First-principles data

r2SCAN predicts that cubic boron arsenide (+1% biaxial strain in the (110) plane) has a theoretical density of 5.103 g/cm^3, an average nearest-neighbor distance ⟨d_NN⟩ of 2.079 Å, a minimum first-shell distance around As of 2.079 Å, a largest As–ligand distance in the first coordination shell of 2.091 Å and a strain perpendicular to the (110) plane of -0.250 %. Experiment gives unstrained BAs (F-43m) a density of 5.22 g/cm³.

MS1 predicts that TiCo3Al2 (P4/mmm) (remark: doubtful: it includes the strain energy of another functional's geometry) has a formation energy per atom of -0.64 eV per atom.

r2SCAN predicts that BaAuZn3 (I4mm) has a N(E) within ~0.2 eV of E_F of 0.559 states/eV per atom, an orientationally averaged unscreened plasma frequency of 4.551 eV, an intraband plasma frequency ω_p (E ∥ ab) of 4.902 eV, a bare c-axis plasma frequency ω_p,c of 3.751 eV, a directionally averaged resistivity–mean free path product of 15.56 10⁻¹⁶ Ω m² and a ρλ figure of merit for basal-plane transport of 13.13 10⁻¹⁶ Ω m².

PBEsol predicts that Na4BrF3 (Pm-3m) (remark: doubtful: the cell and its end members may not have kept one structure) has a mixing enthalpy with respect to Fm-3m NaF and Fm-3m NaBr of 202.4 meV atom⁻¹.

PBEsol predicts that NbO-type tungsten mononitride (-1% biaxial strain in the (001) plane) has a phonon contribution to the basal-plane electrical resistivity at 300 K of 15.02 μΩ cm, a phonon-induced electrical resistivity in the c direction at 300 K of 15.39 μΩ cm, an electron-phonon interaction constant lambda of 0.478 and an electron mean free path λ (300 K) of 7.595 nm.

HSE06 gives Ca2PF (Pmmn) (+3% biaxial strain in the (001) plane) an atomic volume of 22.1 Å³ per atom.

HSE06 gives SrVNO2 (P4mm) (remark: doubtful) a hole effective mass (harmonic mean over directions) of 1.336 m_0.

PBEsol gives In3As2 (P-3m1) (remark: without LO-TO splitting) a highest optical phonon frequency at Γ of 149 cm-1.

PBEsol predicts that Zr4SnC2Sb (P-6m2) has a N(E) within ~0.2 eV of E_F of 0.483 states/eV per atom, a Voigt–Reuss–Hill shear modulus of 71.80 GPa, a Hill Young's modulus E_H of 184.2 GPa, a C11 of 205.1 GPa, a C12 of 99.89 GPa and a C13 of 105.0 GPa.

PBEsol+D3(BJ) predicts that LiKO (R3m) has a calculated minimum direct energy gap of 1.981 eV.

HSE06 predicts that Ti2GaGe3 (Amm2) (remark: doubtful: the k-mesh, or the interpolation on it, may be too coarse) has a N(E) within ~0.2 eV of E_F of 0.252 states/eV per atom.

WC predicts that ZrTa3Ga2 (Fmm2) has a N(E) within ~0.2 eV of E_F of 0.503 states/eV per atom.

r²SCAN+D3(BJ) gives CaMgPd2O6 (Amm2) an electron effective mass m* of 1.08 m_0.

PBEsol gives ordered Na0.5Li0.5NiO2 (P-1) a ν_H of 0.277, a longitudinal sound velocity v_l (polycrystalline) of 6.623 km s⁻¹, a shear sound speed (polycrystalline) of 3.676 km s⁻¹ and a Debye temperature (elastic) of 583.1 K.

HSE06+D3(BJ) gives ZrTa3Si2Ge2Te4 (Fmm2) an atomic volume of 20.1 Å³ per atom.

r²SCAN+D3(BJ) gives 1T-TaS2 (P-3m1) (+1.2% biaxial strain in the (0001) plane) an atomic volume of 19.7 Å³ per atom. In the lab, unstrained TaS2 (Fmm2) shows a volume of 35.06 Å³/atom (diffraction).

HSE06+D3(BJ) predicts that silicon carbide (Cmmm) (at 6 GPa) has a calculated band gap E_g of 0.00 eV. In the lab, SiC (2H, P63mc) at ambient pressure shows a band gap of 3.3 eV (298 K, indirect, approximate).

PBEsol gives MoZn (P21/m) a room-temperature resistivity of 18.8 μΩ cm.

PBEsol predicts that Mg5Au3 (Cmmm) has a formation energy per atom of -0.49 eV per atom.

HSE06 gives ordered In0.2Al0.8As0.8Sb0.2 (R3m) a calculated band gap E_g of 1.35 eV.

MACE-MPA-0 (machine-learned potential) gives AlBP2 (Pmn21) (+2.4% uniaxial strain along [001]) an atomic volume of 16.0 Å³ per atom.

SOGGA gives AgLiIn2Se4 (I-4) an atomic volume of 26.3 Å³ per atom.

r²SCAN+rVV10 predicts that Y4RuAg3 (P4/mmm) has a formation energy per atom of -0.36 eV per atom.

HSE06 gives ordered Cd0.5Mg0.5S0.5Te0.5 (Pmm2) (-0.75% biaxial strain in the (100) plane) a calculated minimum direct energy gap of 1.876 eV.

HSE06 gives MgYScAu2 (I-4m2) a lowest zone-center optical phonon frequency (negative if imaginary) of 70.47 cm-1.

PBEsol predicts that RbMg4Bi3 (P4/mmm) has a C13 of 10.61 GPa, a C33 of 32.35 GPa, a C44 of 5.16 GPa, a ν_H of 0.293, a longitudinal sound velocity v_l (polycrystalline) of 2.621 km s⁻¹ and a shear sound speed (polycrystalline) of 1.417 km s⁻¹.

r²SCAN-L predicts that PtNiAgAl3 (P4mm) (on the lattice of PtNiCuAl3) has a N(E) within ~0.2 eV of E_F of 0.276 states/eV per atom.

OFR2 predicts that NbV2C2 (R-3m) has a formation energy per atom of -0.61 eV per atom.

PBEsol gives PdCuS2 (Pmna) an incompressibility of 100 GPa.

HISS predicts that ordered Ga0.25Al0.75P0.75Sb0.25 (Cm) has a longitudinal sound velocity v_l (polycrystalline) of 6.571 km s⁻¹, a shear sound speed (polycrystalline) of 3.773 km s⁻¹ and a Debye temperature (elastic) of 443.8 K.

PBEsol gives Lu3FeSb (Pm-3m) (remark: without LO-TO splitting) a highest optical phonon frequency at Γ of 185 cm-1.

mBEEF gives LaPtAu2 (I4/mmm) a N(E) within ~0.2 eV of E_F of 0.394 states/eV per atom and a Fermi-surface average of v_F of 5.387 10⁵ m/s.